We ran HSE06+BSE on ZnBeSe2 (space group Pmc2_1) and found that its 589 nm refractive index with excitonic contributions included is 2.720. When TaYMgCaO6 (space group F-43m) is calculated with HSE06+BSE, the 589 nm refractive index with excitonic contributions included is 2.264. When Pb2GeO4 (space group I4/mmm) (at 16 GPa) is calculated with HSE06+BSE, the 589 nm refractive index with excitonic contributions included is 2.799. We ran G0W0+BSE on Al3GaMg2O8 (space group R3m) (-2.4% (10-10) biaxial strain) and found that its 589 nm refractive index with excitonic contributions included is 1.753. We ran HSE06+BSE on orthorhombic barium metasilicate (under 1.5 GPa pressure) and found that its 589 nm refractive index with excitonic contributions included is 1.788. When BaSiO3 (P212121) at ambient pressure is measured, the refractive index is 1.67. We ran HSE06+BSE on SrZrO3 (space group Cmcm) (+5.4% shear strain between [100] and [001]) and found that its 589 nm refractive index with excitonic contributions included is 2.169. When calcium monoselenide (space group R-3m) is calculated with HSE06+BSE, the 589 nm refractive index with excitonic contributions included is 2.218. Experimentally, CaSe (Fm-3m) has a refractive index of 2.245 (at 656 nm). When SrLu2HfO6 (space group R-3) is calculated with HSE06+BSE, the 589 nm refractive index with excitonic contributions included is 2.050. When MgSiO3 post-perovskite (space group Cmcm) (+2.4% uniaxial strain along [100], other dimensions held) is calculated with HSE06+BSE, the 589 nm refractive index with excitonic contributions included is 1.825. In experiments on unstrained MgSiO3 (clinoenstatite, P21/c), the refractive index is 1.66 (at 589 nm). When hexagonal yttrium sesquioxide (space group P-3m1) (-3.6% uniaxial deformation along [1-100], cell otherwise fixed) is calculated with HSE06+BSE, the 589 nm refractive index with excitonic contributions included is 2.165. Experiment gives unstrained Y2O3 (Ia-3) a refractive index of 1.92 (mean index). When β-NaFeO2-type magnesium silicon nitride is calculated with HSE06+BSE, the 589 nm refractive index with excitonic contributions included is 2.151. When SnGeO4 (space group I-4m2) is calculated with G0W0+BSE, the 589 nm refractive index with excitonic contributions included is 1.977. When LaZnNb2O7Cl (space group P4/mmm) is calculated with HSE06+BSE, the 589 nm refractive index with excitonic contributions included is 2.199. We ran HSE06+BSE on α-silver gallate (space group R-3m) and found that its 589 nm refractive index with excitonic contributions included is 2.514. We ran HSE06+BSE on tetragonal BiOBr (space group P4/nmm) and found that its 589 nm refractive index with excitonic contributions included is 2.713. Measurements on BiOBr (layered BiOBr, P4/nmm) find a refractive index of 2.2 (nanostructure, at 1550 nm, in the basal plane, spectral ellipsometry). When CdTl2CaF6 (space group P4/mmm) (under 3 GPa pressure) is calculated with HSE06+BSE, the 589 nm refractive index with excitonic contributions included is 1.874.